First-principles data

## EuAuSb (space group P63/mmc)
B3LYP results
lattice constant a: 4.792 Å
lattice constant c: 8.871 Å
lab value: a = 4.669, c = 8.486 Å